Computed values

| Formula | Space group | Theory | Result | measured |
|---|---|---|---|---|
| Sr2Ru2O7 | Cmc21 | hybrid DFT (HSE06) | calculated direct band gap 2.08 eV | - |
| RbTlGaAlS4 | C2/c | hybrid DFT (HSE06) | calculated direct band gap 3.35 eV; calculated band gap with SOC 3.18 eV | - |
| CdAs2 | I4122 | HSE06+D3 | calculated direct band gap 1.52 eV; calculated band gap with SOC 0.93 eV; crystallographic density Dx 6.08 g/cm3; energy relative to competing phases -7 meV/atom | band gap 1.0 eV (tetragonal), density 5.64 g/cm³ (tetragonal) |
| Cs3GdSc2O6 | P63/mcm | r2SCANh | calculated direct band gap 3.83 eV; calculated band gap with SOC 3.66 eV; crystallographic density Dx 6.05 g/cm3; energy relative to competing phases 85 meV/atom | - |
| SrHfO3 | Pnma | hybrid DFT (HSE06) | calculated direct band gap 5.86 eV | SrHfO3 (Pnma): band gap 6.1 eV (film, spectroscopic ellipsometry) |
| monoclinic TlGaS2 | C2/c | r2SCAN+rVV10 | calculated direct band gap 2.00 eV | smallest direct gap 2.62 eV (monoclinic, single crystal, low temperature, exciton peak plus estimated exciton binding energy, exciton absorption) |
| lead tungsten oxide (PbW2O8) | P2_13 | hybrid DFT (HSE06) | calculated direct band gap 4.07 eV | - |
| BaPt4Sb6 | R-3 | r2SCAN+rVV10 | calculated direct band gap 0.58 eV | - |
| AgInSnSe2S2 | Imma | DFT (r2SCAN) | calculated direct band gap 0.71 eV | - |
| KB3CN2 | Cmcm | hybrid DFT (HSE06) | calculated direct band gap 1.22 eV | - |
| La2Zr2O5S2 | I4/mmm | hybrid DFT (HSE06) | calculated direct band gap 3.27 eV; calculated band gap with SOC 3.20 eV | - |
| CuUO2Cl4 | P-1 | DFT (r2SCAN) | calculated direct band gap 0.98 eV; calculated band gap with SOC 0.92 eV | - |
| Rb3Sc3Te2Se4 | P-3m1 | hybrid DFT (HSE06) | calculated direct band gap 1.64 eV; calculated band gap with SOC 0.67 eV | - |
| barium lead zirconium oxide (BaPbZr2O6) | R3 | hybrid DFT (HSE06) | calculated direct band gap 5.06 eV | - |
| iron zirconium ruthenium telluride (FeZr4Ru3Te4) | I-42m | hybrid DFT (HSE06) | calculated direct band gap 1.99 eV; calculated band gap with SOC 1.80 eV | - |
| potassium gallium oxide (KGaO2) | I-42d | hybrid DFT (HSE06) | calculated direct band gap 4.84 eV; calculated band gap with SOC 4.84 eV; crystallographic density Dx 3.82 g/cm3; energy relative to competing phases -131 meV/atom | KGaO2 (Pbca): density 3.78 g/cm³ |
| NaLiBiSbSe4 | P2/m | hybrid DFT (HSE06) | calculated direct band gap 1.45 eV | - |
| hexagonal beta-CuSCN | - | hybrid DFT (HSE06) | calculated direct band gap 3.64 eV | CuSCN (rhombohedral beta-CuSCN, R3m): smallest direct gap 3.84 eV (film, UV-vis absorption) |
| ZnGa6ON6 | P6_3 | DFT (r2SCAN) | calculated direct band gap 2.10 eV | - |
| wurtzite LiF | - | hybrid DFT (HSE06) | calculated direct band gap 10.02 eV | LiF (Fm-3m): band gap 14.4 eV |
| tetragonal YOCl | - | hybrid DFT (HSE06) | calculated direct band gap 6.42 eV; calculated band gap with SOC 6.37 eV | - |
| cubic KSbF6 | - | hybrid DFT (HSE06) | calculated direct band gap 7.86 eV | - |
| CdCoS2 | R-3m | hybrid DFT (HSE06) | calculated direct band gap 1.49 eV; calculated band gap with SOC 1.49 eV | - |
| Ag2CdSiS4 | I-42m | hybrid DFT (HSE06) | calculated direct band gap 2.25 eV; calculated band gap with SOC 2.10 eV | Ag2CdSiS4 (Pmn21): band gap 2.56 eV (powder, diffuse reflectance) |